Simulation summary

When AlB2-type TaB2 [P6/mmm] is calculated with PBE+D3, the shear modulus (isotropic average) is 213 GPa, the isotropic modulus of elasticity E is 523 GPa, the isotropic Poisson ratio ν is 0.227, the C11 is 632 GPa, the C12 is 143 GPa and the C13 is 218 GPa. Measurements on it find a shear modulus of 228 GPa (powder) and a Young's modulus of 478 GPa (ceramic, 298 K, extrapolated to zero porosity).
We ran revPBE on filled skutterudite Fe4LaSb12 and found that its shear modulus (isotropic average) is 55.2 GPa, its isotropic modulus of elasticity E is 135 GPa, its isotropic Poisson ratio ν is 0.226, its C11 is 182 GPa, its C12 is 32.6 GPa and its C13 is 32.6 GPa. In the lab, it shows a shear modulus of 57 GPa (skutterudite, 298 K, 99% dense), a Young's modulus of 141 GPa (ultrasound and nanoindentation) and a Poisson's ratio of 0.23 (skutterudite, 298 K, 99% dense).
When fluorite-type Ga2Au is calculated with vdW-DF2, the shear modulus (isotropic average) is 8.24 GPa, the isotropic modulus of elasticity E is 22.6 GPa, the isotropic Poisson ratio ν is 0.374, the C11 is 38.9 GPa, the C12 is 25.5 GPa and the C13 is 25.5 GPa.
We ran DFT (PBEsol) on fcc Au and found that its shear modulus (isotropic average) is 24.1 GPa, its isotropic modulus of elasticity E is 69.0 GPa, its isotropic Poisson ratio ν is 0.435, its C11 is 194 GPa, its C12 is 167 GPa and its C13 is 167 GPa. Measurements on it find a shear modulus of 28.5 GPa (fcc), a Young's modulus of 80 GPa (fcc, 293 K), a Poisson's ratio of 0.44 (annealed), a C11 of 186 GPa (single crystal, 298 K, adiabatic) and a C12 of 157 GPa (fcc).
When rhombohedral NbLiO3 [R3c, #161] is calculated with revPBE, the shear modulus (isotropic average) is 45.4 GPa, the isotropic modulus of elasticity E is 117 GPa, the isotropic Poisson ratio ν is 0.285, the C11 is 164 GPa, the C12 is 50.9 GPa and the C13 is 47.9 GPa. In the lab, it shows a shear modulus of 66.2 GPa (trigonal, single crystal, 293 K, Hill average of single-crystal constants, adiabatic, resonance), a Young's modulus of 170 GPa, a Poisson's ratio of 0.25, a C11 of 192 GPa (trigonal ferroelectric, point group 3m, single crystal, 298 K, impedance spectroscopy resonance), a C12 of 53 GPa (single crystal, constant field) and a C13 of 75 GPa (single crystal).
We ran DFT (PBE) on cubic NbKO3 and found that its shear modulus (isotropic average) is 114 GPa, its isotropic modulus of elasticity E is 281 GPa, its isotropic Poisson ratio ν is 0.234, its C11 is 380 GPa, its C12 is 73.5 GPa and its C13 is 73.5 GPa. Measurements on it find a C11 of 255 GPa (cubic, high-temperature cubic phase) and a C12 of 80 GPa (cubic perovskite).
When AlB2-type HfB2 [P6/mmm] is calculated with BLYP, the shear modulus (isotropic average) is 214 GPa, the isotropic modulus of elasticity E is 491 GPa, the isotropic Poisson ratio ν is 0.148, the C11 is 547 GPa, the C12 is 72.5 GPa and the C13 is 115 GPa. In experiments on it, the shear modulus is 228 GPa, the Young's modulus is 581 GPa (polycrystal, 97.2% dense, micro-indentation at 3 N) and the Poisson's ratio is 0.12 (polycrystal).
We ran RPBE on hcp Y and found that its shear modulus (isotropic average) is 25.4 GPa, its isotropic modulus of elasticity E is 62.5 GPa, its isotropic Poisson ratio ν is 0.231, its C11 is 73.8 GPa, its C12 is 24.1 GPa and its C13 is 19.0 GPa. Measurements on it find a shear modulus of 25.8 GPa (hcp), a Young's modulus of 66.3 GPa (α), a Poisson's ratio of 0.241 (275 K), a C11 of 77.9 GPa (hcp, single crystal, 300 K), a C12 of 29.3 GPa (hexagonal, single crystal, 75 K) and a C13 of 21 GPa.
When Al2Ca3Si3O12 [Ia-3d, #230] is calculated with vdW-DF2, the shear modulus (isotropic average) is 96.7 GPa, the isotropic modulus of elasticity E is 239 GPa, the isotropic Poisson ratio ν is 0.234, the C11 is 284 GPa, the C12 is 82.4 GPa and the C13 is 82.4 GPa. Experiment gives Al2Ca3Si3O12 (Ia-3d) a shear modulus of 108.9 GPa (grossular, garnet, single crystal, 298 K, 99 mol% grossular), a Poisson's ratio of 0.237 (grossular garnet, 300 K, isotropic average from elastic moduli), a C11 of 318.9 GPa (grossular garnet, single crystal, 300 K) and a C12 of 91 GPa (295 K, Brillouin scattering).
When B2 AlNi is calculated with revTPSS, the shear modulus (isotropic average) is 81.1 GPa, the isotropic modulus of elasticity E is 211 GPa, the isotropic Poisson ratio ν is 0.302, the C11 is 229 GPa, the C12 is 152 GPa and the C13 is 152 GPa. Measurements on AlNi (Pm-3m) find a shear modulus of 71.5 GPa (B2, 298 K), a Young's modulus of 206 GPa (B2), a Poisson's ratio of 0.313 (polycrystal, 295 K), a C11 of 212 GPa and a C12 of 137 GPa.
We ran HSE06 hybrid DFT on Zn2Ca [Imma, #74] and found that its shear modulus (isotropic average) is 25.5 GPa, its isotropic modulus of elasticity E is 64.0 GPa, its isotropic Poisson ratio ν is 0.252, its C11 is 104 GPa, its C12 is 11.2 GPa and its C13 is 29.6 GPa.
We ran BEEF-vdW on Bi4Si3O12 [I-43d] and found that its shear modulus (isotropic average) is 48.9 GPa, its isotropic modulus of elasticity E is 112 GPa, its isotropic Poisson ratio ν is 0.148, its C11 is 122 GPa, its C12 is 19.0 GPa and its C13 is 19.0 GPa.
We ran DFT-LDA on CuCrO2 [R-3m] and found that its shear modulus (isotropic average) is 48.3 GPa, its isotropic modulus of elasticity E is 132 GPa, its isotropic Poisson ratio ν is 0.363, its C11 is 165 GPa, its C12 is 86.6 GPa and its C13 is 184 GPa. In the lab, it shows a C11 of 242 GPa (experimental value quoted from Aktas et al.).
When KI [Fm-3m] is calculated with PBE+D3, the shear modulus (isotropic average) is 6.48 GPa, the isotropic modulus of elasticity E is 16.7 GPa, the isotropic Poisson ratio ν is 0.287, the C11 is 33.6 GPa, the C12 is 2.8 GPa and the C13 is 2.8 GPa. Measurements on KI (Fm-3m) find a shear modulus of 6.21 GPa, a Young's modulus of 15.34 GPa (NaCl structure, polycrystal, 298 K, Voigt-Reuss-Hill average of single-crystal constants, from single-crystal elastic constants), a Poisson's ratio of 0.3, a C11 of 27 GPa (NaCl type, single crystal) and a C12 of 4.3 GPa (cubic, single crystal, 298 K).
We ran B3LYP on NASICON-type RbTi2P3O12 and found that its shear modulus (isotropic average) is 63.5 GPa, its isotropic modulus of elasticity E is 163 GPa, its isotropic Poisson ratio ν is 0.288, its C11 is 184 GPa, its C12 is 75.1 GPa and its C13 is 105 GPa.
When fluorite-type SrCl2 [Fm-3m, #225] is calculated with r²SCAN+rVV10, the shear modulus (isotropic average) is 15.7 GPa, the isotropic modulus of elasticity E is 41.7 GPa, the isotropic Poisson ratio ν is 0.326, the C11 is 77.4 GPa, the C12 is 21.1 GPa and the C13 is 21.1 GPa. Experiment gives SrCl2 (Fm-3m) a shear modulus of 14.41 GPa (fluorite, single crystal, 298 K, isotropic Hill average from single-crystal elastic constants, Brillouin scattering), a Poisson's ratio of 0.327 (fluorite, single crystal, 298 K, isotropic Hill average from single-crystal elastic constants, Brillouin scattering), a C11 of 70.2 GPa and a C12 of 17.3 GPa (195 K, ultrasonic pulse echo).
We ran optB86b-vdW on NaTl-type InLi and found that its shear modulus (isotropic average) is 10.6 GPa, its isotropic modulus of elasticity E is 29.0 GPa, its isotropic Poisson ratio ν is 0.364, its C11 is 37.7 GPa, its C12 is 34.3 GPa and its C13 is 34.3 GPa. In the lab, it shows a C11 of 55.89 GPa (single crystal, 293 K, ultrasonic) and a C12 of 41.69 GPa (single crystal, 293 K, ultrasonic).
When gamma'-MoC is calculated with HSE06 hybrid DFT, the shear modulus (isotropic average) is 144 GPa, the isotropic modulus of elasticity E is 384 GPa, the isotropic Poisson ratio ν is 0.330, the C11 is 590 GPa, the C12 is 176 GPa and the C13 is 339 GPa. As measured, MoC (hexagonal) has a Poisson's ratio of 0.204.
When beta-GaS [P63/mmc, #194] is calculated with LAK, the shear modulus (isotropic average) is 21.0 GPa, the isotropic modulus of elasticity E is 54.3 GPa, the isotropic Poisson ratio ν is 0.292, the C11 is 122 GPa, the C12 is 29.0 GPa and the C13 is 12.0 GPa. Experimentally, it has a C11 of 157 GPa (β, single crystal, Brillouin scattering), a C12 of 33.2 GPa (β, single crystal, Brillouin scattering) and a C13 of 15 GPa (β, single crystal, Brillouin scattering).
We ran BEEF-vdW on rutile NiF2 [P42/mnm, #136] and found that its shear modulus (isotropic average) is 39.8 GPa, its isotropic modulus of elasticity E is 105 GPa, its isotropic Poisson ratio ν is 0.322, its C11 is 121 GPa, its C12 is 88.3 GPa and its C13 is 72.5 GPa. Experimentally, it has a shear modulus of 45.2 GPa (single crystal, Voigt-Reuss-Hill average of measured single-crystal constants), a Poisson's ratio of 0.331 (rutile, 300 K, Hill average from single-crystal elastic constants, ultrasonic pulse), a C11 of 145 GPa (300 K, ultrasonic pulse superposition), a C12 of 110.4 GPa (300 K, ultrasonic pulse superposition) and a C13 of 90.9 GPa (300 K, ultrasonic pulse superposition).
When rock-salt CsF is calculated with r²SCAN0, the shear modulus (isotropic average) is 11.0 GPa, the isotropic modulus of elasticity E is 29.1 GPa, the isotropic Poisson ratio ν is 0.320, the C11 is 52.8 GPa, the C12 is 14.0 GPa and the C13 is 14.0 GPa. When it is measured, the shear modulus is 9.61 GPa (NaCl structure, polycrystal, 298 K, Voigt-Reuss-Hill average of single-crystal constants, from single-crystal elastic constants), the Young's modulus is 25.41 GPa (NaCl structure, polycrystal, 298 K, Voigt-Reuss-Hill average of single-crystal constants, from single-crystal elastic constants), the Poisson's ratio is 0.318 (Voigt-Reuss-Hill average of Haussühl's measured elastic constants), the C11 is 44.06 GPa (NaCl structure) and the C12 is 12.45 GPa (300 K).
When MnBi2Te4 [R-3m, #166] is calculated with r²SCAN+rVV10, the shear modulus (isotropic average) is 18.7 GPa, the isotropic modulus of elasticity E is 47.0 GPa, the isotropic Poisson ratio ν is 0.257, the C11 is 71.1 GPa, the C12 is 23.5 GPa and the C13 is 19.7 GPa.
When RbTiO(PO4) [Pna21] is calculated with PBE0, the shear modulus (isotropic average) is 54.5 GPa, the isotropic modulus of elasticity E is 136 GPa, the isotropic Poisson ratio ν is 0.244, the C11 is 164 GPa, the C12 is 45.7 GPa and the C13 is 48.9 GPa.
We ran r²SCAN+rVV10 on zinc-blende BP and found that its shear modulus (isotropic average) is 174 GPa, its isotropic modulus of elasticity E is 390 GPa, its isotropic Poisson ratio ν is 0.121, its C11 is 362 GPa, its C12 is 75.8 GPa and its C13 is 75.8 GPa. Experimentally, it has a shear modulus of 157 GPa (polycrystal, derived from nanoindentation modulus and X-ray bulk modulus), a Young's modulus of 324 GPa, a Poisson's ratio of 0.19, a C11 of 315 GPa (cubic, single crystal, 298 K) and a C12 of 100 GPa (293 K).
When Zr2La2O7 pyrochlore is calculated with r²SCAN+D4, the shear modulus (isotropic average) is 90.5 GPa, the isotropic modulus of elasticity E is 231 GPa, the isotropic Poisson ratio ν is 0.276, the C11 is 284 GPa, the C12 is 115 GPa and the C13 is 115 GPa. Measurements on it find a shear modulus of 94.2 GPa (pyrochlore, ceramic, 298 K, fully dense value, ultrasonic pulse-echo), a Young's modulus of 236.2 GPa (polycrystal, 95.5% dense, pulse-echo) and a Poisson's ratio of 0.28.
When B1 LiCl is calculated with B3LYP, the shear modulus (isotropic average) is 18.7 GPa, the isotropic modulus of elasticity E is 46.8 GPa, the isotropic Poisson ratio ν is 0.253, the C11 is 46.7 GPa, the C12 is 24.0 GPa and the C13 is 24.0 GPa. As measured, it has a shear modulus of 19.3 GPa, a Young's modulus of 47.97 GPa (NaCl structure, polycrystal, 298 K, Voigt-Reuss-Hill average of single-crystal constants, from single-crystal elastic constants), a Poisson's ratio of 0.248 (NaCl structure, polycrystal, 298 K, Voigt-Reuss-Hill average of single-crystal constants, from single-crystal elastic constants), a C11 of 49.27 GPa (single crystal, 295 K) and a C12 of 23.1 GPa (single crystal, 300 K).
We ran BLYP on YAlO3 [Pnma] and found that its shear modulus (isotropic average) is 106 GPa, its isotropic modulus of elasticity E is 267 GPa, its isotropic Poisson ratio ν is 0.255, its C11 is 284 GPa, its C12 is 127 GPa and its C13 is 106 GPa.
We ran revTPSS on cubic diamond (C) and found that its shear modulus (isotropic average) is 521 GPa, its isotropic modulus of elasticity E is 1120 GPa, its isotropic Poisson ratio ν is 0.0754, its C11 is 1053 GPa, its C12 is 133 GPa and its C13 is 133 GPa. When C (Fd-3m) is measured, the shear modulus is 536 GPa (diamond, Voigt average of single-crystal constants), the Young's modulus is 1140 GPa (diamond), the Poisson's ratio is 0.069 (diamond), the C11 is 1076 GPa (diamond, single crystal, 298 K, adiabatic) and the C12 is 125 GPa (diamond, single crystal, 298 K, adiabatic).
When B1 NaCl is calculated with HSE06+D3, the shear modulus (isotropic average) is 18.4 GPa, the isotropic modulus of elasticity E is 45.9 GPa, the isotropic Poisson ratio ν is 0.247, the C11 is 68.5 GPa, the C12 is 11.1 GPa and the C13 is 11.1 GPa. Experiment gives it a shear modulus of 14.4 GPa (298 K), a Young's modulus of 40 GPa (polycrystal, hot forged), a Poisson's ratio of 0.26 (rocksalt), a C11 of 49.47 GPa (cubic, single crystal, 298 K) and a C12 of 12.88 GPa (NaCl type, single crystal, 300 K, adiabatic).
When zircon-type TmPO4 is calculated with BLYP, the shear modulus (isotropic average) is 66.7 GPa, the isotropic modulus of elasticity E is 172 GPa, the isotropic Poisson ratio ν is 0.288, the C11 is 246 GPa, the C12 is 26.1 GPa and the C13 is 92.7 GPa. As measured, it has a Young's modulus of 162 GPa (polycrystal, 98% dense) and a Poisson's ratio of 0.303 (polycrystal, 98% dense).
We ran vdW-DF-cx on 211 MAX phase AlTi2C and found that its shear modulus (isotropic average) is 119 GPa, its isotropic modulus of elasticity E is 279 GPa, its isotropic Poisson ratio ν is 0.178, its C11 is 315 GPa, its C12 is 65.0 GPa and its C13 is 64.7 GPa. In experiments on AlTi2C (P63/mmc), the shear modulus is 118 GPa, the Young's modulus is 277 GPa (MAX phase) and the Poisson's ratio is 0.19 (polycrystal, ultrasonic speeds of sound).
When infinite-layer NiLaO2 is calculated with revPBE, the shear modulus (isotropic average) is 57.9 GPa, the isotropic modulus of elasticity E is 152 GPa, the isotropic Poisson ratio ν is 0.315, the C11 is 266 GPa, the C12 is 122 GPa and the C13 is 61.4 GPa.